Simulation summary

r2SCAN+SOC gives a P-on-S substitution (next to 2 Nb and 1 W) in a sheet of NbWS2Te2 (site fraction 1/12) (remark: doubtful: the cells may differ in a second way, such as a distortion that only some of them made, so their differences needn't come from the stated change) a WF of 5.00 eV. HSE predicts that a (100) thin film of Zr2Co2Sn (ca. 11 Å thick, in the ordered crystal's own setting, outermost Co sites occupied by Ir) has a WF of 3.42 eV. GAM predicts that CoVS3(100) in P2_1/m, No. 11 (thickness t = 17.5 Å) has a WF of 5.61 eV. r²SCAN gives CaLaCo4P4(101) in P4/mmm, No. 123 (thickness t = 3.5 Å) a WF of 4.62 eV. HSE03 gives RhZn2Al6(10-10) in P-62m, No. 189 (thickness t = 6.1 Å) a WF of 4.45 eV. GGA-PBEsol predicts that ScRhCoIn(110) in F-43m, No. 216 (thickness t = 11.0 Å) has a WF of 4.26 eV. r²SCAN predicts that a (001) film of Cu2Al (about 8 Å thick ({0001} on the underlying hexagonal axes), with In for the outermost Al) has a WF of 4.39 eV. r2SCAN+SOC predicts that Sc3Ir2Zn(110) in P4/mmm, No. 123 (thickness t = 6.7 Å) has a WF of 3.89 eV. v2-sregTM predicts that CuZn2Al(100) in I4/mmm, No. 139 (thickness t = 3.8 Å) has a WF of 4.25 eV. r²SCAN predicts that Zr2TaFe(110) in P4mm, No. 99 (thickness t = 8.8 Å) has a WF of 3.97 eV. r2SCAN+D3(BJ)-ATM predicts that Sc4AuGa3(110) in P4/mmm, No. 123 (thickness t = 9.4 Å) has a WF of 3.96 eV. BEEF-vdW gives the (100) surface of Au2Zn2In in I4/mmm (9.2 Å film) a WF of 4.42 eV. r²SCAN gives Ca2RuSi2(010) in C2/m, No. 12 (thickness t = 8.5 Å) a WF of 3.33 eV. HSE gives Hf2CuGe2(001) in C2/m, No. 12 (thickness t = 8.6 Å) a WF of 3.90 eV. LDA predicts that the (001) surface of Ti2ZnN in Cmcm (6.2 Å film) has a WF of 3.53 eV. rev-vdW-DF2 predicts that a (101) thin film of Mg5Zr4 (t_film ≈ 8 Å, surface ∥ parent {103}_tet) has a WF of 3.76 eV. GGA-PBEsol predicts that Sc2Pt2In(100) in P4/mbm, No. 127 (thickness t = 11.3 Å) has a WF of 3.47 eV. HSE gives the (100) surface of Sc2Ru3In in Cmmm (6.6 Å film) a WF of 4.33 eV. HSE gives Hf3O(11-20) in P6_322, No. 182 (thickness t = 8.3 Å) a WF of 3.43 eV. GGA-PBEsol predicts that ScZrRuAg(110) in P4mm, No. 99 (thickness t = 6.7 Å) has a WF of 3.98 eV. GGA-PBEsol gives PtSn4(101) in P4/nbm, No. 125 (thickness t = 8.5 Å) a WF of 4.23 eV. Measurements on PtSn4 (orthorhombic PtSn4, Ccce) find a work function of 4.7 eV (film, (010) face, photoemission secondary electron cut-off). HSE predicts that HfZrAuAg(110) in P4mm, No. 99 (thickness t = 4.9 Å) has a WF of 4.11 eV. WC predicts that Ta5Cr(010) in Cmmm, No. 65 (thickness t = 13.6 Å) has a WF of 4.43 eV. HISS+SOC predicts that a (11-20) film of KTl (about 11 Å thick, with Hg for the outermost Tl) (remark: doubtful: this k-mesh is coarse for a metal) has a WF of 2.64 eV.